First-principles data

1. CO<sub>2</sub> phase III, at p = 6 GPa: r2SCAN+D3(BJ) calculated minimum direct band gap 7.998 eV
2. InSb in P4<sub>2</sub>/mnm, #136: HSE06 calculated minimum direct band gap 0.322 eV [observed: InSb (zincblende, F-43m): band gap 0.17 eV (300 K)]
3. Ca<sub>2</sub>Ta<sub>2</sub>O<sub>7</sub> in Fd-3m, #227, +1% equibiaxial strain in (001): HSE06 calculated minimum direct band gap 3.730 eV, direction-averaged hole mass m<sub>h</sub> (harmonic mean) 1.755 mₑ, strain-induced change in total energy 2.338 meV/atom, average in-plane stress (σ<sub>xx</sub> + σ<sub>yy</sub>)/2 (tensile > 0) 3.142 GPa
4. IBr<sub>3</sub> in P-1, #2, at p = 1 GPa: DD-r2SCANH calculated minimum direct band gap 2.293 eV
5. Ag<sub>3</sub>P<sub>11</sub> in Cm, #8: HSEsol calculated minimum direct band gap 1.858 eV
6. alpha-BaCu<sub>2</sub>Se<sub>2</sub>, +2.4% equibiaxial strain in (001): evGW0@r2SCAN calculated minimum direct band gap 1.253 eV [observed: unstrained BaCu2Se2 (Pnma): band gap 1.63 eV (diffuse reflectance)]
7. SrCaSb in I4/mmm, #139: HSE06 calculated minimum direct band gap 0.781 eV
8. Te<sub>2</sub>Se in P6<sub>3</sub>mc, #186, -1.5% uniaxial deformation along [0001]: r2SCAN+D3(BJ) calculated minimum direct band gap 0.627 eV
9. ZrS<sub>2</sub>O<sub>8</sub> in C2/m, #12: HSE06 calculated minimum direct band gap 5.262 eV, median optical transition energy 12.69 eV
10. SrGeBr<sub>6</sub> in Fm-3m, #225: GW (G0W0 from r2SCAN) calculated minimum direct band gap 2.702 eV
11. stannite Cu<sub>2</sub>HgGeS<sub>4</sub>, uniaxial ε_[100] = +2%, ε<sub>⊥</sub> = 0: HSE06 calculated minimum direct band gap 1.086 eV, strain-induced change in total energy 2.447 meV/atom, stress along the uniaxial loading direction (positive for tension) 1.925 GPa [observed: unstrained Cu2HgGeS4 (high-temperature orthorhombic, Pmn21): band gap 1.6 eV]
12. Sr2PI in R-3m: RS-DDH calculated minimum direct band gap 2.894 eV